First-principles data

At the PBEsol+DMFT level, VRuPtAu (Pmmm) (-1.5% biaxial strain in the (100) plane) shows a largest local d moment surviving at long times in the paramagnet of 0.739 μ_B, a maximum instantaneous local moment of a d shell of 2.003 μ_B and a quasiparticle mass enhancement of 1.541.
At the MACE-MPA-0+D3(BJ) (machine-learned potential) level, BeCuP (F-43m) shows a ΔH_f of -0.10 eV per atom.
According to PBEsol, CoIrNi2Cu8 (I4/mmm, no. 139) has a D(E) averaged from about 0.4 eV below to about 0.4 eV above E_F of 0.819 states/eV per atom, a shear modulus (VRH average) of 70.63 GPa, a Hill Young's modulus E_H of 189.3 GPa, a highest Γ-point phonon frequency of the simulation cell of 277.1 cm⁻¹, a largest single-site spin moment (m_max) of 1.640 μ_B and a mixing energy relative to IrNiCu4 and CoNiCu4 in the P4/mmm structure of -15.66 meV/atom.
At the HSE06+BSE level, LaYV2O8 (I-4m2, no. 119) (remark: doubtful) shows a binding energy of the lowest zero-momentum exciton of 1.114 eV, a spectral position of the lowest-energy bright exciton of 3.902 eV and an index of refraction at 589 nm (excitons included) of 2.119.
At the PET-OMAD-S (machine-learned potential) level, ordered Hf0.5Ti0.5C (P4/mmm, no. 123) shows a volume per atom of 11.2 Å³/atom.
According to HSE06, ordered Ba0.5Sr0.5AgGa (P-3m1, no. 164) has a lowest zone-centre optic mode frequency (negative when imaginary) of 57.24 cm⁻¹.
At the PET-OMat-S (machine-learned potential) level, Pd5Tl (Cmmm, no. 65) shows a bulk modulus B of 140 GPa.
According to WC, WCo4Al3 (I4/mmm) (on the lattice of WRu4Al3) has a D(E) averaged from about 0.2 eV below to about 0.2 eV above E_F of 0.385 states/eV per atom, a spin polarization near E_F of 63.20 % and a largest single-site spin moment (m_max) of 0.784 μ_B.
According to PBEsol, LaRuGeN (P4/nmm, no. 129) has a density of 7.969 g/cm^3, a ⟨d_NN⟩ of 2.136 Å, a lattice parameter a of 3.995 Å, a unit cell dimension c of 8.529 Å and a mean Ru-site bond distance (CN = 4) of 2.403 Å.
At the PET-OMat-S (machine-learned potential) level, Sn3STe2 (Cm, no. 8) shows a volume per atom of 30.5 Å³/atom.
At the r²SCAN level, rhombohedral elemental bismuth (R-3m, no. 166) (ε_biax = +1.6% in the (11-20) plane) shows a lattice parameter a of 4.578 Å, a unit cell dimension c of 12.56 Å, a density of 9.255 g/cm^3, a ⟨d_NN⟩ of 3.074 Å, a shortest center-to-vertex distance in the Bi coordination polyhedron of 3.074 Å and a longest Bi–X distance (X = first-shell neighbor) of 3.728 Å. As measured, unstrained Bi (A7, R-3m) has a density of 9.8 g/cm³ (293 K). As measured, unstrained Bi (rhombohedral layered (hexagonal setting), R-3m) has a = 4.546, c = 11.862 Å (single crystal, 300 K, X-ray diffraction).
According to MACE-MPA-0 (machine-learned potential), V2MoAl (Immm, no. 71) has a volume per atom of 14.2 Å³/atom.
According to optPBE-vdW, Ba2Br5 (Ibam, no. 72) (ε_biax = -1.5% in the (001) plane) has a strain energy E_s of 2.797 meV/atom and a half-trace of the in-plane stress tensor (compression negative) of -0.869 GPa.
According to HSE06, Sr4Te3 (R-3m, no. 166) (ε_[11-20] = +2%, uniaxial) has a strain energy E_s of 1.710 meV/atom and a stress along the uniaxial loading direction (positive for tension) of 0.693 GPa.
At the vdW-DF2 level, CuCdZnO3 (P-3m1, no. 164) shows a volume per atom of 11.9 Å³/atom.
According to LDA, Bi3SbSe6 (Pm, no. 6) (remark: doubtful: it includes the strain energy of another functional's geometry) has a ΔH_f of -0.32 eV per atom.
At the r²SCAN level, CuAu-ordered Ga2AsP (P-4m2) (1 + 1 superlattice) shows a lattice thermal conductivity at 300 K, averaged over x, y and z of 45.35 W m⁻¹ K⁻¹, a phonon thermal conductivity κ_ph in the plane normal to c at 300 K of 47.12 W m⁻¹ K⁻¹, a c-axis component of the lattice thermal conductivity tensor at 300 K of 41.81 W m⁻¹ K⁻¹ and an orientation-averaged phonon thermal conductivity at 300 K for isotopically pure material of 46.68 W m⁻¹ K⁻¹. Experimentally, GaP0.5As0.5 (alloy, F-43m) has a thermal conductivity of 0.14 W/(cm K) (polycrystal, 273 K, Te-, Se- or Si-doped, n = 2-4e18 cm-3).
At the LDA level, Cu2CdGeS2Se2 (Fmm2) (-2.4% biaxial strain in the (001) plane) shows a volume per atom of 20.1 Å³/atom.
At the MS-B86bl level, TiAl2 (Cmmm, no. 65) ((100) biaxial strain, ε_∥ = -3%, ε_⊥ = 0) shows a D(E) averaged from about 0.2 eV below to about 0.2 eV above E_F of 0.423 states/eV per atom, a strain energy E_s of 27.27 meV/atom and a half-trace of the in-plane stress tensor (compression negative) of -9.258 GPa.
At the r²SCAN+D3(BJ) level, CdAsSe3 (R-3, no. 148) (lattice fixed to that of CdPSe3) shows a ⟨d_NN⟩ of 2.401 Å and a mean As-site bond distance (CN = 4) of 2.342 Å.
According to MACE-MPA-0 (machine-learned potential), CdSb2 (I4122, no. 98) (ε_biax = -1.5% in the (110) plane) has a volume per atom of 33.0 Å³/atom.
At the HSE06 level, Sr2Fe3O5 (Cmmm) shows a total magnetic moment per atom of 1.20 μB per atom.
According to PBEsol, ordered RuAl2.25In0.75 (P2/m, no. 10) has a calculated electronic band gap of 0.00 eV.
According to MS1, bismuth orthoniobate (BiNbO4) (C2/c, no. 15) (ε_biax = +2% in the (001) plane) has a calculated electronic band gap of 3.01 eV. As measured, unstrained BiNbO4 (phase not stated) has a band gap of 2.6 eV.